{"compound": "Ta₃WAs₄", "space_group": "C2", "method": "BEEF-vdW", "E_form [eV per atom]": -0.30}
{"compound": "RhAsS", "space_group": "P2₁3", "method": "MS-B86bl", "E_form [eV per atom]": -0.61}
{"compound": "Cu2ZnAl2Se5", "space_group": "Cm", "method": "MACE-MPA-0 (machine-learned potential)", "E_form [eV per atom]": -0.64}
{"compound": "TaB₂", "space_group": "P6₃/mmc", "method": "DFT-PBEsol", "E_form [eV per atom]": -0.71, "lab value": "TaB2 (P6/mmm): formation enthalpy = -0.652 eV per atom (at 298 K, by fluorine bomb calorimetry)"}